Computed values

[DFT-r2SCAN] tetragonal TaPt in P4/nmm: resistivity at 300 K = 14 μΩ cm
[DFT-r2SCAN] tetragonal SrNiSn2Ge in I4mm: resistivity at 300 K = 24 μΩ cm
[DFT-r2SCAN] L12 Ni3Sn in Pm-3m (remark: doubtful): resistivity at 300 K = 36 μΩ cm [experiment: Ni3Sn (P63/mmc): resistivity 6.5 μΩ cm (single crystal, 300 K, resistivity with current along c)]
[DFT-r2SCAN] tetragonal NbIrCo2 in P4/mmm, ε_biax = -0.8% in the (110) plane: resistivity at 300 K = 10 μΩ cm
[DFT-r2SCAN] tetragonal LaCuAgGe2 in I-4m2: resistivity at 300 K = 18 μΩ cm
[DFT-PBEsol] SrNiGaGe2 in I4mm: resistivity at 300 K = 17 μΩ cm
[DFT-r2SCAN] tetragonal TiAu2Sn in P4/mmm: resistivity at 300 K = 34 μΩ cm
[DFT-PBEsol] V2PdN in P63/mmc, on the lattice of Ti2PdN: resistivity at 300 K = 21 μΩ cm
[DFT-r2SCAN] Mg3VRh4 in P4/mmm: resistivity at 300 K = 9 μΩ cm
[DFT-PBEsol] cubic IrPdCuAl in F-43m: resistivity at 300 K = 6 μΩ cm
[DFT-PBEsol] CoPdO2 in R-3m, on the lattice of RhPdO2: resistivity at 300 K = 17 μΩ cm [experiment: unstrained CoPdO2 (R-3m): resistivity 3.05 μΩ cm (in the basal plane, 295 K, ion-beam-patterned bars)]
[DFT-PBEsol] Rh3Zn in P63/mmc: resistivity at 300 K = 35 μΩ cm
[DFT-r2SCAN] trigonal Ag3O in P-31m (remark: doubtful): resistivity at 300 K = 58 μΩ cm
[DFT-r2SCAN] trigonal Pd3InCu2 in P-3m1: resistivity at 300 K = 9 μΩ cm
[DFT-r2SCAN] Pd3In in P63/mmc: resistivity at 300 K = 13 μΩ cm
[DFT-r2SCAN] hexagonal MgAg5 in P-62m: resistivity at 300 K = 3 μΩ cm
[DFT-PBEsol] tetragonal TaAgPtPd in I-4m2: resistivity at 300 K = 45 μΩ cm
[DFT-PBEsol] V2Co in I4/mcm: resistivity at 300 K = 70 μΩ cm
[DFT-PBEsol] hexagonal Ti4GaB2S in P-6m2: resistivity at 300 K = 50 μΩ cm
[DFT-PBEsol] orthorhombic YCu3Al2 in Cmmm: resistivity at 300 K = 12 μΩ cm
[DFT-r2SCAN] cubic CaYCuAg in F-43m, in the unit cell of CaYAuAg: resistivity at 300 K = 19 μΩ cm
[DFT-PBEsol] rhombohedral IrCuAl4 in R-3m: resistivity at 300 K = 9 μΩ cm
[DFT-PBEsol] Sr2AgGa in Amm2: resistivity at 300 K = 36 μΩ cm
[DFT-PBEsol] tetragonal Ta2RhPd in P4/mmm: resistivity at 300 K = 19 μΩ cm
[DFT-PBEsol] tetragonal BaCu2P2 in I4/mmm: resistivity at 300 K = 27 μΩ cm
[DFT-r2SCAN] hexagonal Sc2N in P6_3mc: resistivity at 300 K = 40 μΩ cm
[DFT-r2SCAN] AlB2-type titanium diboride (remark: doubtful: two programs disagree under PBEsol): resistivity at 300 K = 7 μΩ cm [experiment: resistivity 9 μΩ cm (C32 hexagonal)]
[DFT-PBEsol] cubic Ti3In in Pm-3n: resistivity at 300 K = 81 μΩ cm
[DFT-PBEsol] BaAu3Ga2 in P6/mmm: resistivity at 300 K = 43 μΩ cm
[DFT-r2SCAN] monoclinic Ti4CN2O in P2/m: resistivity at 300 K = 21 μΩ cm
[DFT-PBEsol] tetragonal W2Ag2CuAl3 in P4mm: resistivity at 300 K = 48 μΩ cm
[DFT-PBEsol] cubic tungsten mononitride in Pm-3m, ε_biax = +1% in the (001) plane: resistivity at 300 K = 18 μΩ cm